Compound	Symmetry	Case	Method	Remark	Result	measured
Zr2N	#136	-4.5% isotropic strain within the (001) plane	DFT (PBEsol)	-	cell volume per atom 14.8 Å3/atom	-
SiPBr	Ima2	-	hybrid DFT (HSE06)	-	computed Eg (direct) 1.944 eV	-
Cd5S3SeTe	Imm2	-	DFT (r2SCAN)	-	conduction-band effective mass 0.12 m_e	-
Fe2CoNi	#187	-	PET-OMat-S (machine-learned potential)	-	Voigt–Reuss–Hill shear modulus 105.0 GPa; Hill Young's modulus EH 270.8 GPa; elastic constant C11 382.2 GPa; elastic constant C12 182.0 GPa; elastic constant C13 85.54 GPa; elastic constant C33 466.9 GPa	-
SnCO4	#9	+2% isotropic strain within the (001) plane	HSE06@PBE	-	computed Eg 4.07 eV	-
1T-tantalum diselenide	-	-	PBE+D3(BJ)	-	density 8.928 g/cm3; average nearest-neighbor distance ⟨dNN⟩ 2.596 Å; a-axis lattice constant 3.441 Å; c 6.146 Å; average nearest-neighbor distance at the 6-coordinate Ta site 2.596 Å	density = 8.569 g/cm³ (1T), a = 3.477, c = 6.272 Å (1T)
Cs2HfCl6 (cesium hafnium chloride)	#225	-	DFT (PBE)	doubtful	directionally averaged hole effective mass (harmonic mean) 2.452 m_e	-
monoclinic InGaO3	C2/m	-	DFT (PBE)	-	ΔHf -1.61 eV per atom	-
NdAlGe	I41md	+2.4% biaxial strain in the (001) plane	DFT (LDA)	-	cell volume per atom 21.7 Å3/atom	-
SnO2 (tin dioxide)	#152	-	HSE06@PBE	-	computed Eg 3.04 eV	SnO2 (rutile, P42/mnm): band gap = 3.7 eV
galena (lead sulfide)	-	-	DFT (r2SCAN)	-	cell volume per atom 26.4 Å3/atom	volume = 25.98 Å³/atom (200 K, diffraction)
HfNbTi2O8	#89	-0.8% isotropic strain within the (100) plane	SevenNet-0 (machine-learned potential)	doubtful: the cells may differ in a second way, such as a distortion that only some of them made, so their differences needn't come from the stated change	cell volume per atom 10.5 Å3/atom	-
KNO3 (potassium nitrate)	#155	-	DFT (LDA)	-	cell volume per atom 15.6 Å3/atom	KNO3 (R3m): volume = 15.53 Å³/atom (298 K, diffraction)
Cs3RbF4	#65	-0.75% uniaxial strain parallel to [100]	DFT (PBE)	-	E_strain 0.216 meV atom⁻¹; axial stress under uniaxial loading (tensile positive) -0.187 GPa	-
Zr2GeSiO8	#82	-	DFT (PBEsol)	-	directionally averaged hole effective mass (harmonic mean) 1.540 m_e	-
Mg2GePBr3	#123	-	PBE+D3	doubtful	DOS within ~0.2 eV of EF 0.108 states/eV per atom	-
Ge3Sn2SiN8	#6	+2% uniaxial strain parallel to [100]	DFT (PBEsol)	-	conduction-band effective mass 0.23 m_e	-
K4CrPtF12	R-3m	-	DFT (PBE)	-	ΔHf -2.45 eV per atom	-
Mg2AsCl	#156	+2.4% isotropic strain within the (0001) plane	MACE-MPA-0+D3(BJ) (machine-learned potential)	-	frequency of the lowest Γ-point optical mode (negative values denote imaginary frequencies) 80.03 cm⁻¹	-
W3Ti5Si6Ge2	#25	-	DFT (LDA)	doubtful: it includes the strain energy of another functional's geometry	ΔHf -0.38 eV per atom	-
ZrSeTe	P3m1	at 2 GPa	DFT (r2SCAN)	-	density of states at the Fermi level 0.221 states/eV per atom; mean magnitude of the group velocity on the Fermi surface 4.349 10⁵ m/s	-
Te3O4	#47	at 8 GPa	HSE03	-	computed Eg (direct) 1.114 eV	-
matlockite-type SrFBr	-	-1% uniaxial strain parallel to [110]	DFT (PBE)	-	static relative permittivity 9.7	-
WSeTe	#164	+2% isotropic strain within the (0001) plane	rev-vdW-DF2	-	frequency of the lowest Γ-point optical mode (negative values denote imaginary frequencies) 22.09 cm⁻¹	-
MgScS2I	#119	-0.75% isotropic strain within the (001) plane	DFT (r2SCAN)	-	cell volume per atom 26.7 Å3/atom	-
rock salt hafnium carbide	#225	-	DFT (r2SCAN)	doubtful: it includes the strain energy of another functional's geometry	ΔHf -1.18 eV per atom	formation enthalpy = -1.171 eV/atom (cubic, 298 K)
ZrTiTe4	-	nanosheet, biaxially strained in plane by -1.5%	DFT (PBEsol)	doubtful	DOS within ~0.2 eV of EF 0.384 states/eV per atom	-
GaAlNAs	#160	-1% uniaxial strain parallel to [0001]	PET-MAD-S 1.6 (machine-learned potential)	-	cell volume per atom 16.0 Å3/atom	-
WMoS4	-	nanosheet, biaxially strained in plane by +2%	DFT (PBE)	without LO-TO splitting	ω_max(Γ) 436 cm⁻¹	-
Ba2LaAsO6	#225	-	WC	-	ΔHf -2.65 eV per atom	-
In4Ga2Se5S	-	nanosheet, biaxially strained in plane by +1.5%	PBE+D3	-	conduction-band effective mass 0.18 m_e	-
RuNb3O8	#148	-	vdW-DF2	doubtful: the average over energy may be far from the value at the Fermi level itself, and can even change the other way	DOS within ~0.4 eV of EF 0.661 states/eV per atom	-